Calculated properties

formula & space group & system & experiment & theory & remark & result \\
\hline
Y5PtZn4 & P4/mmm & (101) surface, 13.8 Å film & - & AM05 & - & calculated energy gap 0.00 eV \\
tetragonal UNa4O5 & I4/m, #87 & - & - & PBEsol & - & calculated direct band gap 2.243 eV \\
PtOF2 & - & selenium-for-fluorine substitution (SeF) (2-fold site) in a sheet, 1 out of 16 & - & HSE06 & - & substitution energy 2.03 eV \\
monoclinic FePSe & P21/c, #14 & silicon-for-phosphorus substitution (SiP), 1 out of 12 & - & PET-MAD-S 1.6 (machine-learned potential) & - & substitution energy 0.69 eV \\
tetragonal NiCoMo2Ti4 & I4/mmm, #139 & - & - & LAK & doubtful: it includes the strain energy of another functional's geometry & energy relative to the composition-weighted average of Ti2MoNi and Ti2MoCo in their P4/mmm forms 48.96 meV atom⁻¹ \\
orthorhombic lithium aluminum diselenide & Pna21, #33 & (010) surface, 4.1-Å-thick slab & bulk LiAlSe2 (Pna21): band gap = 3.6 eV (powder, optical band gap) & HSEsol & - & calculated direct band gap 4.178 eV \\
cubic RuCaSr2O6 & Fm-3m, #225 & - & - & HSE06 & not the ground state & enthalpy of formation -2.09 eV/atom \\
orthorhombic Cu6Au5Pt & Immm, #71 & (001) surface, 17.7-Å-thick slab & - & PBEsol & - & E_vac − EF 4.98 eV \\
cubic InCo2Ta & Fm-3m, #225 & tin-for-indium substitution (SnIn), 25% Sn doping & - & v2-sregTM & - & DOS within ~0.4 eV of EF 0.224 states/eV per atom; near-EF spin polarization 45.53 %; M_tot per cell 9.001 Bohr magnetons; maximum local spin moment 1.175 Bohr magnetons \\
Al6PAs3Sb2 & P3m1 & neutral Sb vacancy (site 1 of 2), 48-atom cell, from the pure elements & - & r2SCAN+D4 & doubtful & E_form 3.28 eV \\
hexagonal Ti2N2S & P63/mmc, #194 & antimony-for-sulfur substitution (SbS), 1 out of 6 & - & LDA & - & DOS within ~0.4 eV of EF 0.186 states/eV per atom \\
MnHfSb2 & P-3m1 & (10-10) surface, 3.4 Å film & - & HSE06 & - & E_vac − EF 4.74 eV \\
rhombohedral GaAuPd2Sc4 & R-3m, #166 & (10-10) surface, 4.0-Å-thick slab & - & MS1 & - & DOS within ~0.2 eV of EF 0.947 states/eV per atom \\
tetragonal Al10CuCoW4 & P4/mmm, #123 & molybdenum-for-tungsten substitution (MoW) (next to 8 Al and 4 Co), 12.5% Mo doping & - & PBEsol & - & DOS within ~0.4 eV of EF 0.358 states/eV per atom; near-EF spin polarization -38.10 %; M_tot per cell 3.267 Bohr magnetons; maximum local spin moment 1.293 Bohr magnetons \\
tetragonal Mo3WTa2N4 & P4mm, #99 & (110) surface, 4.2-Å-thick slab & - & r2SCAN+SOC & doubtful: it includes the strain energy of another functional's geometry & γ_surf 2.18 J/m^2 \\
Li2PdBr6 & P-31m & sheet, 2 layers & - & HSE06+D3 & - & calculated energy gap 2.27 eV \\